First-principles data

crystal	space group	theory	result	measured
PbSnO$_{3}$	R-3, No. 148	HSE06 hybrid DFT	calculated energy band gap 4.11 eV	PbSnO3 (Fd-3m): band gap 2.8 eV (powder, UV-vis diffuse reflectance)
TlAg2InO4	P-3m1	HSE06 hybrid DFT	calculated energy band gap 0.84 eV	-
CuBe2BS4	Pnma	r2SCAN+rVV10	lattice thermal conductivity along the a axis at room temperature from the Boltzmann transport equation with r2SCAN 3.64 W m⁻¹ K⁻¹; r2SCAN lattice thermal conductivity κ$_{L}$ in the b direction at room temperature from the phonon Boltzmann equation 5.42 W m⁻¹ K⁻¹; c-axis lattice thermal conductivity at room temperature from the Boltzmann transport equation with r2SCAN 4.03 W m⁻¹ K⁻¹; phonon mean free path at 50% cumulative lattice thermal conductivity at room temperature (BTE, r2SCAN) 39.7 nm; r2SCAN-BTE orientationally averaged lattice thermal conductivity at room temperature in the isotopically pure limit 4.46 W m⁻¹ K⁻¹; 4ph scattering rate Γ$_{4ph}$ normalised by the total rate for heat-carrying modes at room temperature (BTE with r2SCAN force constants) 9.4 %	-
YBe$_{2}$VN$_{4}$	I-42m, No. 121	r2SCAN meta-GGA	heat of formation -1.18 eV atom⁻¹	-